Computed values

We ran LDA on a sheet of PtHfSe<sub>3</sub>Te (remark: doubtful) and found that its electronic density of states near the Fermi level (within about 0.2 eV) is 0.152 states/eV per atom.

When GeSi3C6 (Cm) (+2% biaxial strain in the (001) plane) is calculated with rSCAN, the electronic density of states near the Fermi level (within about 0.2 eV) is 0.144 states/eV per atom.

When cubic perovskite SrTaO3 (Pm-3m) is calculated with r²SCAN, the electronic density of states near the Fermi level (within about 0.2 eV) is 0.225 states/eV per atom.

We ran rev-vdW-DF2 on ordered Mg<sub>0.5</sub>Cd<sub>0.5</sub>O (P4mm) (lattice parameters set to MgGeO<sub>2</sub> values) and found that its electronic density of states near the Fermi level (within about 0.2 eV) is 0.251 states/eV per atom and its ⟨v<sub>F</sub>⟩ is 3.507 10⁵ m/s.

We ran PBE+D4 on In<sub>2</sub>NP (P-6m2) (remark: doubtful) and found that its electronic density of states near the Fermi level (within about 0.2 eV) is 0.188 states/eV per atom.

When PbTi<sub>3</sub> (P6<sub>3</sub>/mmc) ((0001)-plane biaxial strain: +3.6%) is calculated with r²SCAN, the electronic density of states near the Fermi level (within about 0.2 eV) is 1.212 states/eV per atom, the strain energy per atom is 27.14 meV per atom and the average in-plane stress (tensile positive) is 6.221 GPa.

When LaMn2Ge2 (I4/mmm) is calculated with LDA, the electronic density of states near the Fermi level (within about 0.2 eV) is 0.656 states/eV per atom, the spin polarization near the Fermi level is -10.76 % and the largest atomic spin magnetic moment is 1.840 μB. As measured, LaMn2Ge2 (I4/mmm) has an ordered moment of 3 μB (for Mn, 2 K, neutron diffraction).

When Ti2MoVSi4 (Pmm2) (+1.5% biaxial strain in the (010) plane) is calculated with GGA-PBE, the electronic density of states near the Fermi level (within about 0.2 eV) is 0.656 states/eV per atom, the strain energy per atom is 4.256 meV per atom and the average in-plane stress (tensile positive) is 2.924 GPa.

We ran GGA-PBEsol on PtCoSi (F-43m) and found that its electronic density of states near the Fermi level (within about 0.2 eV) is 1.181 states/eV per atom and its ⟨v<sub>F</sub>⟩ is 2.647 10⁵ m/s.

We ran PBE+D3(BJ) on SnVS<sub>2</sub>Se<sub>2</sub> (P3m1) (+2.25% biaxial strain in (0001), no Poisson relaxation) and found that its electronic density of states near the Fermi level (within about 0.2 eV) is 0.319 states/eV per atom, its spin polarization near the Fermi level is 82.22 %, its largest atomic spin magnetic moment is 1.183 μB, its strain energy per atom is 9.614 meV per atom and its average in-plane stress (tensile positive) is 3.172 GPa.

When AlZr<sub>2</sub> (I4/mcm) ((001)-plane biaxial strain: +1%) is calculated with GGA-PBEsol, the electronic density of states near the Fermi level (within about 0.2 eV) is 1.102 states/eV per atom, the strain energy per atom is 1.538 meV per atom and the average in-plane stress (tensile positive) is 0.873 GPa.

When CrMgSi (C2) is calculated with GGA-PBEsol, the electronic density of states near the Fermi level (within about 0.2 eV) is 0.661 states/eV per atom, the spin polarization near the Fermi level is -21.78 % and the largest atomic spin magnetic moment is 0.514 μB.